cubic BP by DFT (PBEsol) => computed smallest direct gap 3.379 eV [observed: BP (F-43m): smallest direct gap 4.25 eV (film, photo- and electroreflectance)]
BPSO3 [P1] by DFT (PBEsol) => mass per unit volume 2.627 g/cm^3, mean NN distance 1.559 Å, cell length a 4.411 Å, cell length b 4.558 Å, cell length c 4.975 Å, average distance from O to its 2 nearest neighbors 1.507 Å
CdH2O2, two-dimensional crystal by r2SCAN meta-GGA => VBM depth below vacuum 4.67 eV
Mo3S4SeTe [Cm], sheet, 1 layer by r²SCAN+rVV10 (remark: doubtful) => VBM depth below vacuum 5.52 eV